How well do first-principles methods describe Ba2ThS6 (P42/nmc)?

### Volume
| source | value | notes |
|---|---|---|
| expt. | 26.68 Å³/atom | 100 K, diffraction |
| DFT (PBE) | 27.51 Å³/atom | calculated |
| PET-OMat-S (machine-learned potential) | 27.7 Å³/atom | calculated |
| hybrid DFT (HSE06) | 27.2 Å³/atom | calculated |
| DFT (r2SCAN) | 27.37 Å³/atom | calculated |
| r²SCAN+rVV10 | 26.89 Å³/atom | calculated |
| DFT (PBEsol) | 26.11 Å³/atom | calculated |

### Band gap
| source | value | notes |
|---|---|---|
| expt. | 2.46 eV | optical measurement |
| r²SCAN+SOC | 1.61 eV | calculated |
| DFT (PBEsol) | 1.12 eV | calculated |
| r²SCAN-L | 1.53 eV | calculated |
| GW (G₀W₀@r²SCAN) | 2.94 eV | calculated |
| DFT (r2SCAN) | 1.58 eV | calculated |
| DFT (PBE) | 1.27 eV | calculated |
| hybrid DFT (HSE06) | 2.28 eV | calculated |
| HISS | 2.84 eV | calculated |
| r²SCAN+rVV10 | 1.51 eV | calculated |

### Lattice constant a
| source | value | notes |
|---|---|---|
| expt. | 5.481 Å | 100 K, diffraction |
| hybrid DFT (HSE06) | 5.508 Å | calculated |

### Lattice constant c
| source | value | notes |
|---|---|---|
| expt. | 15.986 Å | 100 K, diffraction |
| hybrid DFT (HSE06) | 16.14 Å | calculated |